Ca(OH)2 (P-3m1) by BEEF-vdW, with its ensemble's spread -> formation energy -1.90 eV/atom [expt.: formation enthalpy -986.1 kJ/mol (298.15 K, assessed experimental reference value)]
rutile FeF2 by optB88-vdW -> formation energy -2.10 eV/atom [expt.: formation enthalpy -706 kJ/mol (298 K)]
orthorhombic OsB2 (No. 59) by r2SCAN+D4 -> bulk modulus 330 GPa [expt.: bulk modulus 343 GPa (equation of state)]
Co2SiO4 (Pnma) by r2SCANh -> spin moment of Co 2.62 μB [expt.: ordered moment 3.3 μB (orthorhombic, for Co, 4.2 K)]
alpha-Dy by optB86b-vdW -> isotropic shear modulus 25.6 GPa, isotropic Young's modulus 63.9 GPa, isotropic Poisson's ratio 0.250, elastic constant C11 73.4 GPa, elastic constant C12 22.1 GPa, elastic constant C13 26.5 GPa [expt.: shear modulus 24.7 GPa (α, 298 K), Young's modulus 63 GPa (293 K), Poisson's ratio 0.247 (hcp, 300 K), C11 74.7 GPa (hcp, single crystal, 298 K), C12 26.16 GPa (hexagonal, single crystal, 298 K), C13 22.33 GPa (α, hcp, single crystal, 298 K, adiabatic)]
LaRhO3 (Pnma) by r2SCAN+D3 -> lattice constant a 5.728 Å, lattice constant b 7.883 Å, lattice constant c 5.502 Å [expt.: a = 3.94 Å (perovskite, only a listed, on the paper's own axes)]
AgPd(IO3)3 (No. 2) by optB86b-vdW -> formation energy -0.38 eV/atom
orthorhombic PbBr2 by HSEsol -> calculated least direct gap 4.09 eV [expt.: optical gap 3.93 eV (8 K, two-photon excitation spectroscopy)]
trirutile-type NiTa2O6 by LAK -> calculated band gap 2.84 eV
La2S3 (No. 62) by revPBE+D3 -> lattice constant a 7.482 Å, lattice constant b 4.115 Å, lattice constant c 15.630 Å [expt.: a = 7.66, b = 4.22, c = 15.95 Å (diffraction, on the paper's own axes)]
BaV2O6·H2O (No. 19), single point on the r2SCAN geometry by B3LYP (remark: it relaxed far from the starting structure) -> calculated band gap 5.01 eV
AgAuTe4 (No. 13) by r2SCAN, Reuss's bound, as under hydrostatic pressure -> bulk modulus 29 GPa [expt.: bulk modulus 41.1 GPa (low-pressure monoclinic P2/c, single crystal, 300 K, high-pressure XRD)]
FeB-type MnB (Pnma) by PBE0 -> formation energy -0.11 eV/atom [expt.: formation enthalpy -75.3 kJ/mol (298 K)]
pyrite-type MnTe2 by HSE06+D3 (remark: D3 may have made this false) -> volume 26.4 Å³/atom [expt.: volume 27.89 Å³/atom (diffraction)]
Sn2P2Se6 (No. 14) by HSEsol -> volume 25.2 Å³/atom [expt.: volume 25.23 Å³/atom (diffraction)]
B20 MnSi (No. 198) by PBEsol -> magnetic moment 0.46 μB/atom [expt.: saturation moment per atom 0.2 μB (cubic B20, single crystal, SQUID magnetometry)]
rutile ZnF2 by r2SCAN+D4 (remark: without LO-TO splitting) -> highest zone-center phonon 526 cm-1 [expt.: highest zone-centre phonon 522 cm⁻¹ (polarized Raman scattering at room temperature)]
TlCr5Se8 (C2/m) by rVV10 -> magnetic moment 0.21 μB/atom
wurtzite CdSe by r2SCAN+D3 -> electronic permittivity 6.36 [expt.: electronic permittivity 5.98 (wurtzite, averaged)]
rock-salt YbS (Fm-3m) by HSE06+D3 -> highest phonon at Γ with LO-TO splitting 280 cm⁻¹, LO phonon at Γ 280 cm⁻¹ [expt.: zone-centre LO phonon 276 cm⁻¹ (77 K, IR)]
MgZn2-type ScFe2 by B3LYP -> lattice constant a 5.141 Å, lattice constant c 8.164 Å [expt.: a = 4.954, c = 8.104 Å (powder, energy-dispersive XRD at zero pressure)]
P-phase NaNbO3 (Pbcm) by r2SCAN -> lattice constant a 5.503 Å, lattice constant b 5.579 Å, lattice constant c 15.452 Å [expt.: a = 5.501, b = 5.562, c = 15.537 Å (diffraction, on the paper's own axes)]
orthorhombic CaZrO3 by HSE06+D3 -> volume 12.5 Å³/atom [expt.: volume 12.87 Å³/atom (diffraction)]
bixbyite In2O3 (Ia-3) by optB88-vdW -> lattice constant a 10.248 Å [expt.: a = 10.117 Å (cubic bixbyite, single crystal, flux-grown)]